{"compound": "rock-salt TiC", "space_group": "Fm-3m", "system": "-0.8% biaxial strain in the (001) plane", "method": "PET-OMat-S (machine-learned potential)", "volume [Å³ per atom]": 10.1, "measured": "unstrained TiC (Fm-3m): volume 10.13 Å³/atom (diffraction)"}
{"compound": "CuInSe2", "space_group": "R-3m", "method": "DFT (PBEsol)", "volume [Å³ per atom]": 26.1, "measured": "CuInSe2 (I-42d): volume 24.30 Å³/atom (293 K, diffraction)"}
{"compound": "HfSi2", "space_group": "Fddd", "method": "DFT (PBEsol)", "volume [Å³ per atom]": 15.7, "measured": "HfSi2 (Cmcm): volume 16.23 Å³/atom (diffraction)"}
{"compound": "α-CaF2", "system": "+0.5% [001] uniaxial strain", "method": "r2SCAN meta-GGA", "volume [Å³ per atom]": 13.4, "measured": "unstrained CaF2 (Fm-3m): volume 13.59 Å³/atom (diffraction)"}